Formula & Space group & lab value & Method & V/N [Å3/atom] \\
\hline
Li$_{2}$S$_{2}$O$_{6}$·2H$_{2}$O & Pnma, orthorhombic & - & r2SCAN+rVV10 & 9.4 \\
Zr2Cu & C2/m & Zr2Cu (I4/mmm): volume = 19.33 Å³/atom (diffraction) & r2SCAN & 19.5 \\
Mn$_{2}$OF$_{3}$ & Imma, orthorhombic & - & r2SCAN+U & 11.9 \\
intermetallic TcAuAl$_{2}$ & P4/mmm, tetragonal & - & r2SCAN & 14.5 \\
scandium titanium zinc nitride (Sc$_{2}$Ti$_{4}$Zn$_{3}$N$_{3}$) & C2/c, monoclinic & - & r2SCAN & 13.6 \\
C$_{30}$H$_{30}$Cl$_{10}$N$_{6}$Pu & P$\bar{1}$, triclinic & - & r2SCAN+rVV10 & 11.8 \\
cesium rubidium selenide (CsRb$_{3}$Se$_{2}$) & Pmc2$_{1}$, orthorhombic & - & r2SCAN+rVV10 & 38.9 \\
Li2MnScSe4 & P2/m & - & r2SCAN & 19.8 \\
ytterbium sulfide (YbS$_{2}$) & P$\bar{1}$, triclinic & YbS2 (P4/nmm): volume = 19.06 Å³/atom (diffraction) & r2SCAN & 21.2 \\
strontium aluminum silicide (Sr$_{2}$AlSi) & Amm2, orthorhombic & - & r2SCAN & 30.6 \\
Si(NH$_{3}$)$_{2}$F$_{4}$ & P2$_{1}$/c, monoclinic & - & r2SCAN+rVV10 & 8.6 \\
zirconium chromium antimonide (Zr$_{6}$CrSb$_{2}$) & P$\bar{6}$2m, hexagonal & - & r2SCAN & 21.9 \\
GeCl$_{2}$·2H$_{2}$O & P2$_{1}$/c, monoclinic & - & r2SCAN+rVV10 & 13.8 \\
calcium copper antimonide (CaCuSb) & P6$_{3}$/mmc, hexagonal & volume = 23.29 Å³/atom (diffraction) & r2SCAN & 23.4 \\
intermetallic Rh$_{2}$TaAl & P4/mmm, tetragonal & - & r2SCAN & 14.4 \\
Ti4CoNiAs2 & Pm & - & r2SCAN & 14.8 \\
lanthanum platinum zinc phosphide (La$_{2}$Pt$_{3}$ZnP$_{4}$) & P$\bar{4}$m2, tetragonal & - & r2SCAN & 18.1 \\
Ca2Rh4InGe3 & P-4m2 & - & r2SCAN & 18.5 \\
intermetallic BaRh$_{2}$IrGa$_{4}$ & R$\bar{3}$m, rhombohedral & - & r2SCAN & 18.8 \\
intermetallic La$_{3}$Fe$_{2}$Ga$_{3}$ & C2/m, monoclinic & - & r2SCAN & 23.0 \\
copper cobalt tin sulfide (CuCo$_{3}$Sn$_{2}$S$_{8}$) & Imm2, orthorhombic & - & r2SCAN & 17.8 \\
Rb$_{2}$TaSCl$_{5}$ & I4mm, tetragonal & - & r2SCAN+rVV10 & 27.3 \\
Ba14Sn3As12 & R3 & - & r2SCAN+rVV10 & 33.6 \\
barium calcium molybdenum oxide (BaCa$_{2}$MoO$_{6}$) & R$\bar{3}$, rhombohedral & - & r2SCAN & 16.6 \\